DFT results

trigonal ordered Cd$_{0.75}$Zn$_{0.25}$S$_{0.75}$Te$_{0.25}$ (P3m1, trigonal) (+1.5% (0001) biaxial strain) was studied in r2SCAN+D4, where its mean atomic volume equals 26.3 Å3/atom. Within PBEsol+DMFT, Ti3Sn (I4/mmm) is found to have a maximum dynamically screened moment of a d shell in the paramagnetic state of 0.363 μB, a largest instantaneous d-shell magnetic moment of 1.697 μB and a mass enhancement m*/m of 1.313. trigonal As$_{2}$In$_{3}$Sb (P3m1, trigonal) was studied in PBEsol, where its lowest zone-centre optic mode frequency (negative when imaginary) equals 32.07 1/cm, its lattice thermal conductivity (κ$_{xx}$ + κ$_{yy}$ + κ$_{zz}$)/3 at 300 K equals 10.12 W/(m·K), its κ$_{ph}$(300 K) perpendicular to the c axis equals 10.36 W/(m·K), its c-axis lattice thermal conductivity at 300 K equals 9.632 W/(m·K) and its orientation-averaged phonon thermal conductivity at 300 K for isotopically pure material equals 10.14 W/(m·K). Within PET-OMAD-S (machine-learned potential), rhombohedral strontium indium phosphide SrIn$_{2}$P$_{2}$ (R$\bar{3}$m, rhombohedral) is found to have a K$_{0}$ of 54 GPa. Measurements on unstrained Nb3B4 (Immm) find a band gap of 0 eV (metallic, no gap). Within optPBE-vdW, orthorhombic niobium boride Nb$_{3}$B$_{4}$ (Immm, orthorhombic) (+4.5% shear deformation between [010] and [001]) is found to have a theoretical energy gap of 0.00 eV. In the lab, Fe0.75Pt0.25 (Pm-3m) shows a saturation moment per atom of 2.15 μB. PtFe3 (R-3m) was studied in r2SCAN, where its net magnetic moment μ equals 2.25 μB per atom. Within r2SCAN+SOC, trigonal Ir$_{2}$Ni intermetallic (P$\bar{3}$m1, trigonal) is found to have a mean density of states in a window of roughly ±0.2 eV centred on E$_{F}$ of 1.114 states/eV per atom, a highest spin moment of any atom of 0.517 μB and a maximum absolute m$_{orb}$ over all atomic sites of 0.016 μB. tetragonal iron tantalum oxide FeTaO$_{4}$ (I$\bar{4}$m2, tetragonal) (-3.6% (001) biaxial strain) was studied in PBEsol, where its net magnetic moment μ equals 0.00 μB per atom. Within r2SCAN, Ac4SeS3Br4 (I-42m) is found to have a theoretical energy gap of 3.33 eV. tetragonal K$_{2}$NiO$_{2}$Sr$_{2}$Te$_{2}$ (I4/mmm, tetragonal) was studied in MACE-MPA-0 (machine-learned potential) (remark: not the ground state), where its mean atomic volume equals 25.6 Å3/atom. Within N12, tetragonal magnesium actinium oxide MgAc$_{2}$O$_{4}$ (I4/mmm, tetragonal) is found to have a lowest zone-centre optic mode frequency (negative when imaginary) of 61.93 1/cm. cubic PdCuGa$_{2}$ intermetallic (Fm$\bar{3}$m, cubic) was studied in rSCAN, where its mean atomic volume equals 14.0 Å3/atom. LaLiBi2 (P4/nmm) was studied in PBEsol (remark: doubtful), where its mean density of states in a window of roughly ±0.2 eV centred on E$_{F}$ equals 0.313 states/eV per atom. orthorhombic ordered Ba$_{0.5}$Sr$_{0.5}$O$_{2}$ (Cmmm, orthorhombic) (+0.5% (100) biaxial strain) was studied in BEEF-vdW, where its mean atomic volume equals 16.3 Å3/atom. rhombohedral STeV (R$\bar{3}$m, rhombohedral) was studied in r2SCAN+D3(BJ), where its heat of formation equals -0.78 eV/atom. Within r2SCAN, orthorhombic Sc$_{3}$Ru$_{2}$Pt intermetallic (Cmmm, orthorhombic) is found to have a mean density of states in a window of roughly ±0.2 eV centred on E$_{F}$ of 0.422 states/eV per atom, a direction-averaged ω$_{p}$ of 5.592 eV and a ⟨ρλ⟩ (orientational average) of 11.35 10⁻¹⁶ Ω m².